Simulation summary

crystal  space group  system  measured  method  remark  result
double perovskite Ba2YSbO6  Fm-3m, cubic  -  -  HSE06  -  Nv*K* (electrons, HSE06) 0.9; minimum eigenvalue of the electron effective mass tensor at the HSE06 level 0.41 m_e; HSE06 conduction-band effective mass in the heavy-mass direction 0.41 m_e; minimum same-k energy spacing from the lowest conduction band to the next near the conduction band minimum in HSE06 0.42 eV; assured electron complexity factor (HSE06) 0.9; assured electron density-of-states effective mass (HSE06) 0.40 m_e
RhPt2  Immm  no spin  -  r²SCAN  -  heat of formation -0.01 eV atom⁻¹
Mg  Fm-3m  no spin  Mg (P63/mmc): density = 1.74 g/cm³ (cast), cohesive energy = 36 kcal/mol, or 1.56 eV per atom (0 K, sublimation energy)  r²SCAN  -  crystallographic density Dx 1.78 g/cc; E_coh 1.69 eV atom⁻¹; DOS at the Fermi level 0.431 per eV per atom
Ag2Ga2Te3S  C2, monoclinic  cobalt substituting for gallium (CoGa)  -  the study of a defect (r2SCAN+rVV10, against HSE06's band edges)  -  defect formation energy for a midgap Fermi level, minimized over the allowed atomic chemical potentials 0.50 eV; ΔHf of the defect at EF = E_VBM + Eg/2 on its energetically preferred site, in its most favorable growth limit 0.50 eV
Sc2In4O9  P-3c1, trigonal  -  -  r²SCAN  -  heat of formation -2.48 eV atom⁻¹
Tm2Cu2Pb  Cmmm, orthorhombic  -  -  r²SCAN  -  heat of formation -0.45 eV atom⁻¹
Ca4AsCl5  C2/m  -  -  r²SCAN  -  heat of formation -2.43 eV atom⁻¹
TmNi2P2(103)  I4/mmm, tetragonal  -  -  RPBE  -  DFT (RPBE) adsorption energy for O* -0.76 eV; DFT (RPBE) adsorption energy for N* -0.18 eV; DFT-RPBE ΔΔE_ads(N − O) 0.583 eV
4H-silicon carbide  -  -  bulk modulus = 220 GPa (4H, 300 K, adiabatic, from measured elastic constants)  r2SCAN+rVV10  -  compression modulus 230 GPa
SnSe2  Fdd2  (111) surface  SnSe2 (P-3m1): electron affinity = 5.18 eV (n-type)  band alignment in G0W0 (on r2SCAN's bands)  -  E_vac − E_VBM at the G0W0 level 7.14 eV; electron affinity from one-shot GW 4.34 eV; G0W0 driving force for photocatalytic hydrogen evolution at pH 7 -0.31 eV; E(O2/H2O) − E_VBM (G0W0, pH 7) 1.89 eV; limiting driving force for water splitting at pH 7 on the most stable surface (G0W0) -0.31 eV
Y2In  P63/mmc  (112) surface  -  r²SCAN  -  vacuum work function 3.53 eV
K2NiF4-type Ba2ZrO4  -  -  -  r²SCAN  -  Eb (hydrogenic acceptor) 65.1 meV; effective acceptor Bohr radius aA 3.5 Å; static dielectric constant for point-charge screening 34.0
Ba2La2Se5  Cmce  -  -  r2SCAN+rVV10  -  compression modulus 52 GPa
Y2CTe  P6_3/mmc, hexagonal  -  -  r²SCAN  -  compression modulus 92 GPa
Ge4Se9  Pca21  -  -  r2SCAN+rVV10, without spin-orbit coupling, at 300 K  -  m*_DOS,e 1.06 m_e; hole DOS mass 2.48 m_e
GdMn2O5  Pbam, orthorhombic  -  -  r2SCAN+U  -  compression modulus 173 GPa
GdNi2Al3  P6/mmm, hexagonal  -  -  r²SCAN  -  atomic volume 15.8 Å^3/atom
MoMnAs2(101)  P2_1/m, monoclinic  -  -  r²SCAN  on (101), with the saddle 0.01 eV below the gas  r2SCAN E_act for surface dissociation of H2O (gas-phase initial state) 0.00 eV
Li3CeBi2  P-3m1, trigonal  -  -  r2SCAN+rVV10  -  elongation of the Wulff polyhedron 1; equilibrium morphology flatness 1.19; surface area fraction of the dominant form on the equilibrium crystal shape 72 %; mean surface energy of the equilibrium morphology 0.63 J m⁻²; ΔEf (5 nm particle) -0.699 eV atom⁻¹; equilibrium morphology sphericity 0.86
Co5O8  F-43m, cubic  -  -  r²SCAN  -  heat of formation -1.22 eV atom⁻¹
CsCl-type RhIn  Pm-3m  (110) surface  -  r²SCAN  on (110), nearest to Rh  H2O dissociation barrier relative to the adsorbed molecule at the r2SCAN level 0.97 eV; r2SCAN E_act for surface dissociation of H2O (gas-phase initial state) 0.68 eV; r2SCAN dissociative adsorption energy of H2O (adjacent fragments) -0.31 eV; ETS for H2O dissociation in r2SCAN 0.681 eV
Sc6GeTe5  C2/m, monoclinic  -  -  r2SCAN+rVV10  -  compression modulus 68 GPa
Ni2MnGa  Fm-3m, cubic  -  formation enthalpy = -119.2 kJ/mol (298 K, direct reaction calorimetry)  r²SCAN  -  heat of formation -0.38 eV atom⁻¹
Sr3Fe2O7  I4/mmm, tetragonal  neutral oxygen vacancy defect (VO)  -  r2SCAN+U  -  change in net magnetic moment per vacancy 2 μB